Calculated properties

With PET-MAD-S 1.6+D3(BJ) (machine-learned potential), we obtain for silicon tetrabromide (space group No. 14) ((100) plane strained biaxially by +1.5%) an average volume per atom of 33.9 A^3/atom. In the lab, unstrained SiBr4 (P21/c) shows a volume of 33.91 Å³/atom (147 K, diffraction).

Calculations on trigonal tellurium with r2SCAN+D3(BJ) yield an average volume per atom of 34.2 A^3/atom. Experimentally, it has a volume of 33.99 Å³/atom (diffraction).

With GFN1-xTB (tight binding), we obtain for CuPt-ordered GaP0.5As0.5 an average volume per atom of 23.2 A^3/atom.

Calculations on Sn3VS7Se (space group No. 156) with PBE+D3(BJ) yield an average volume per atom of 21.7 A^3/atom.

With PBE+U, we obtain for VCu2CaF8 (space group No. 82) an average volume per atom of 12.3 A^3/atom.

With MACE-MPA-0 (machine-learned potential), we obtain for VNiTe4 (space group No. 11) (uniaxial strain ε = +2.4% along [010]) an average volume per atom of 25.9 A^3/atom.

With PBEsol, we obtain for ordered Cd0.5Hg0.5Se (space group No. 156) ((0001) plane strained biaxially by +0.5%) an average volume per atom of 29.0 A^3/atom.

Calculations on AlGa2N3 (space group Cm) with PET-MAD-S 1.6 (machine-learned potential) yield an average volume per atom of 11.1 A^3/atom.

With r²SCAN, we obtain for CaCuO2 (space group P4/mmm) an average volume per atom of 11.6 A^3/atom.

Calculations on In3Sb (space group No. 25) ((100) plane strained biaxially by -2.4%) with PET-OMAD-S (machine-learned potential) (remark: doubtful: it relaxed to a cell whose proportions differ from the given one's by over 8%) yield an average volume per atom of 25.7 A^3/atom.

With MACE-MPA-0 (machine-learned potential), we obtain for CaBe2As2 (space group P-3m1) an average volume per atom of 18.1 A^3/atom.

With PBEsol, we obtain for Ti4C3 (space group No. 166) ((10-10) plane strained biaxially by +1.5%) an average volume per atom of 12.5 A^3/atom.